Calculated properties

| compound | symmetry | case | functional | remark | computed bandgap [eV] | experiment |
|---|---|---|---|---|---|---|
| CsCl-type LiMg | - | - | PBE | - | 0.0 | - |
| Al$_{2}$InP$_{3}$ | P3m1, No. 156 | -2.4% (0001) biaxial strain | GW (G0W0@PBE) | - | 1.6 | - |
| CPb$_{2}$SeTe$_{5}$ | P3m1, No. 156 | at the lattice parameters of Ge$_{2}$SeCTe$_{5}$ | PBE | - | 0.0 | - |
| SiGe3 | C2/m | - | HSE06 | doubtful: the step to a band edge, which was taken from another method's bands, may not hold here | 1.0 | - |
| B$_{2}$InN$_{3}$ | P3m1, No. 156 | uniaxial [0001] strain of -1.2% | HSEsol | - | 1.0 | - |
| CN$_{2}$Ta$_{6}$ | P312, No. 149 | +0.8% (10-10) biaxial strain | r2SCAN | - | 0.0 | - |
| Cd$_{2}$SSe | P3m1, No. 156 | uniaxial [11-20] strain of +1.5% | WC | - | 0.6 | - |
| delta′-LiAl3 | Pm-3m | - | r2SCAN+D3(BJ)-ATM | - | 0.0 | - |
| hexagonal WO3 | P6/mmm | +3% uniaxial strain along [1-100] | HSE06@PBE | - | 2.2 | WO3 (P6/mmm): band gap = 2.81 eV (nanostructure, UV-vis diffuse reflectance) |
| PbZnSSe | P3m1 | +1.5% uniaxial strain along [1-100], other dimensions held | vdW-DF2 | - | 0.2 | - |
| In$_{4}$S$_{3}$Te | - | atomically thin sheet, biaxial in-plane strain ε = +3% | HSEsol | - | 2.3 | - |
| BiCa$_{2}$NbO$_{6}$ | P4/mmm, No. 123 | - | LDA | - | 0.0 | - |